Compound	Symmetry	Case	Method	Remark	Result	measured
diamond-cubic Ge	-	-	PBE+D3(BJ)	-	average volume per atom 23.3 Å³/atom	volume 22.64 Å³/atom (298 K, diffraction)
MnCoP	Pnma	(010) surface, 6.8 Å film	PBEsol	-	net magnetization 0.97 μB/atom	-
NbW3Te8	Pm, monoclinic	vanadium on the Nb site, 1 out of 4	r2SCAN+rVV10	doubtful: it includes the strain energy of another functional's geometry	substitution energy E_sub 0.50 eV	-
D019 YAl3	-	-	r²SCAN	-	average volume per atom 19.6 Å³/atom	-